First-principles data

crystal & space group & system & experiment & method & remark & magnetic moment per atom [μB/atom] \\
\hline
Hf2Co6B & - & (111) film, about 9 Å thick (on the ordered crystal's own axes), with Ir for the outermost Co & - & HSE06 hybrid DFT & - & 0.39 \\
CuC$_{4}$N$_{6}$ & P4$_{2}$/mnm & - & - & AK13 & - & 0.09 \\
Rh$_{2}$Co$_{2}$Hg$_{2}$AlGa & P$\bar{4}$m2 & - & - & r2SCAN meta-GGA & - & 0.36 \\
TlMnSbI$_{6}$(11$\bar{2}$0) surface & P312 & 11.3 Å film & - & r2SCAN+rVV10 & - & 0.56 \\
Ti$_{5}$VRh$_{6}$(010) surface & Immm & 10.3 Å film & - & GGA-PBEsol & - & 0.10 \\
PtPdNi$_{2}$(11$\bar{2}$0) surface & R3m & 6.7 Å film & - & r2SCAN meta-GGA & - & 0.63 \\
Fe$_{3}$Al$_{2}$(100) surface & Fdd2 & 6.4 Å film & - & HSE06 hybrid DFT & doubtful: the cells may differ in a second way, such as a distortion that only some of them made, so their differences needn't come from the stated change & 1.71 \\
VO2 & I4/m & (100) surface, 5.0 Å film & - & HSE03 & - & 0.33 \\
Ru4Ir4Co & - & (100) film, about 8 Å thick (on the ordered crystal's own axes), with Cu for the outermost Ir & - & DFT-LDA & - & 0.09 \\
RbCoBiCl$_{6}$(11$\bar{2}$0) surface & P312 & 10.0 Å film & - & HSE06 hybrid DFT & - & 0.33 \\
Mg2PbMnO6 & R3 & - & - & PBEsol+U & - & 0.30 \\
K$_{2}$NiCl$_{5}$ & I4mm & - & - & HSE06 hybrid DFT & - & 0.12 \\
CoPtNi$_{2}$(100) surface & I$\bar{4}$m2 & 9.0 Å film & - & rev-vdW-DF2 & - & 0.92 \\
CoNiCu(110) surface & P4mm & 5.2 Å film & - & GGA-PBEsol & - & 0.84 \\
ScInCrF$_{6}$(100) surface & C2 & 8.7 Å film & - & HSE06 hybrid DFT & - & 0.44 \\
RhMoO$_{5}$ & Pmma & - & - & HSE06 hybrid DFT & - & 0.06 \\
Co$_{2}$Pt$_{2}$NiAl(010) surface & C2/m & 5.5 Å film & - & GGA-PBEsol & - & 0.71 \\
FeCo$_{2}$Al$_{3}$(110) surface & P4/mmm & 4.0 Å film & - & HSE06 hybrid DFT & - & 1.01 \\
SrCuO6I & P312 & (11-20) surface, 10.3 Å film & - & r2SCAN+D4 & - & 0.11 \\
Hf2Co4Ga3 & C2/m & (010) surface, 8.6 Å film & - & HSE06 hybrid DFT & - & 0.56 \\
BaPbUCoO$_{6}$ & F$\bar{4}$3m & - & - & r2SCAN meta-GGA & - & 0.30 \\
EuCu$_{2}$Ge$_{2}$ & Fmmm & - & - & GGA-PBEsol & - & 1.34 \\
quaternary Heusler MnRhCoSn & - & - & saturation moment per atom = 1.208 μB (5 K, SQUID magnetometry) & r2SCAN meta-GGA & - & 1.29 \\
Cr$_{2}$AlC(11$\bar{2}$0) surface & R$\bar{3}$m & 5.6 Å film & - & r2SCAN meta-GGA & - & 1.18 \\